Q: What does GGA-PBE give for a (010) slab of calcium fluoride (CaF2) (~7 Å thick)?
A: The computed minimum vertical band gap is 6.725 eV.

Q: What does HSE06@PBE give for corundum-type gallia?
A: The computed minimum vertical band gap is 4.174 eV.
Experimentally, Ga2O3 (R-3c) has a smallest direct gap of 5.3 eV (α (corundum)).

Q: What does HSEsol give for the (1 1 0) facet of germanium diselenide (GeSe2) in I-42d (12.9-Å-thick slab)?
A: The computed minimum vertical band gap is 2.341 eV.
Experiment gives bulk GeSe2 (P21/c) a band gap of 2.5 eV (crystalline).

Q: What does GGA-PBE give for the (0 1 0) facet of Al2As2Ga2InP3 in Cm (8.0-Å-thick slab)?
A: The computed minimum vertical band gap is 1.470 eV.

Q: What does GGA-PBE give for the (010) surface of Cu2SnS3 in Cc (11.6 Å film) (remark: doubtful: the gap is so narrow that the bands may be crossed or inverted)?
A: The computed minimum vertical band gap is 0.090 eV.

Task: estimate the RPBE result for the (0001) facet of low quartz (silicon dioxide) (9.1-Å-thick slab).
Answer: computed minimum vertical band gap 3.955 eV
In experiments on bulk SiO2 (P42/mnm), the optical gap is 8.75 eV (single crystal, 290 K, optical absorption threshold).

Q: What does PBE0@PBE give for the (0 1 0) facet of AlAs5Ga4 in Cm (6.1-Å-thick slab)?
A: The computed minimum vertical band gap is 2.088 eV.
Experiment gives Al0.2Ga0.8As (alloy, F-43m) a band gap of 1.76 eV (film, low temperature, -400 mV bias, photocurrent onset).

Q: What does GGA-PBEsol give for the (11-20) facet of silver cobalt oxide (AgCoO2) in R-3m (8.5-Å-thick slab) (remark: doubtful: the gap is so narrow that the bands may be crossed or inverted)?
A: The computed minimum vertical band gap is 0.018 eV.